First-principles data

At the DFT-PBEsol level, MgO₄V₂ (I4₁/amd) shows a calculated band-gap energy of 0.00 eV.

According to DFT-r2SCAN, K2Mn2STeSe (Cm) (remark: doubtful: it includes the strain energy of another functional's geometry) has an enthalpy of formation of -1.12 eV per atom.

At the DFT-PBEsol level, Hf3PN (Cmcm) shows a bulk modulus of 197 GPa.

At the DFT-PBEsol level, Fe3Pd2Ni (Imma) (+1.6% biaxial strain in the (001) plane) shows a density of states N(E) averaged over approximately E_F ± 0.4 eV of 0.734 states/eV per atom, a degree of spin polarisation around E_F of -50.98 %, a largest atomic spin magnetic moment of 2.903 μB, a strain energy per atom of 4.277 meV per atom and an average in-plane stress (σ_xx + σ_yy)/2 (tensile > 0) of 3.317 GPa.

According to DFT-PBEsol, Pb7SnS6Se2 (C2/m) has an enthalpy of formation of -0.53 eV per atom.

According to DFT-PBEsol, CdFeIn₅ (Ama2) has a net magnetization of 0.24 μB/atom.

According to MS-PBEl, NbPd₂ (Immm) has a density of states N(E) averaged over approximately E_F ± 0.2 eV of 0.612 states/eV per atom and an average band velocity magnitude at E_F of 5.567 10⁵ m/s.

At the SG4 level, Cd₃Ru₂Y (P6/mmm) (P = 5 GPa) shows a mean atomic volume of 18.8 Å^3/atom.

At the SevenNet-0 (machine-learned potential) level, U2SbN2 (P-3m1) shows a lowest zone-center optical phonon frequency (negative if imaginary) of 82.04 cm^-1.

At the PET-MAD-S 1.6 (machine-learned potential) level, WMo2NbO8 (P2/m) (remark: without LO-TO splitting) shows a maximum zone-center phonon frequency (no LO-TO splitting) of 691 cm^-1.

According to DFT-HSE06, germanium diselenide (I-42d) ((001) plane strained biaxially by +0.8%) has an out-of-plane strain normal to (001) of -0.809 %.

At the DFT-HSE06 level, AlInO₈Ta₂ (Cm) shows a calculated lowest direct bandgap of 6.036 eV.

At the DFT-HSE06 level, AuCs₂H₅ (I4mm) shows a calculated band-gap energy of 2.34 eV.

In experiments on Bi (R-3m), the volume is 35.39 Å³/atom (diffraction). According to optB88-vdW, bismuth (I4/mmm) (remark: doubtful) has a mean atomic volume of 32.3 Å^3/atom.

Experimentally, unstrained AlCo2Ta (Fm-3m) has an ordered moment of 0.75 μB (for Co). According to DFT-PBEsol, Heusler AlCo₂Ta (under biaxial strain of +1% in the (001) plane, other dimensions fixed) has a density of states N(E) averaged over approximately E_F ± 0.2 eV of 0.395 states/eV per atom, an average band velocity magnitude at E_F of 2.999 10⁵ m/s, a largest atomic spin magnetic moment of 0.987 μB, a strain energy per atom of 3.550 meV per atom and an average in-plane stress (σ_xx + σ_yy)/2 (tensile > 0) of 4.710 GPa.

At the MVS level, BGaN₂ (P3m1) (under biaxial strain of +2% in the (0001) plane, other dimensions fixed) shows a hole conductivity effective mass (directional harmonic mean) of 0.694 mₑ.